First-principles data

monoclinic Bi4Te4SeS in P2/m by r2SCAN+rVV10 -> V/N 32.5 Å³ per atom
monoclinic La4NiPt3Sn2 in Cm by GGA-PBEsol -> V/N 23.8 Å³ per atom
monoclinic NaOsF6 in C2 by GGA-PBEsol -> V/N 14.9 Å³ per atom
monoclinic RbLi2AcBi2 in C2/m by SevenNet-l3i5 (machine-learned potential) -> V/N 35.7 Å³ per atom
tetragonal Ca2PdIn in P4/mmm by GGA-PBEsol -> V/N 24.0 Å³ per atom
half-Heusler TiPtGe in F-43m by GGA-PBEsol -> V/N 17.3 Å³ per atom
tetragonal hafnium(IV) silicate in I4_1/amd by MACE-MPA-0 (machine-learned potential) -> V/N 11.0 Å³ per atom; vs experimental value: volume = 10.73 Å³/atom (diffraction)
tetragonal Ba3Sr3La2In8 in I4/mmm by SevenNet-0 (machine-learned potential) -> V/N 34.8 Å³ per atom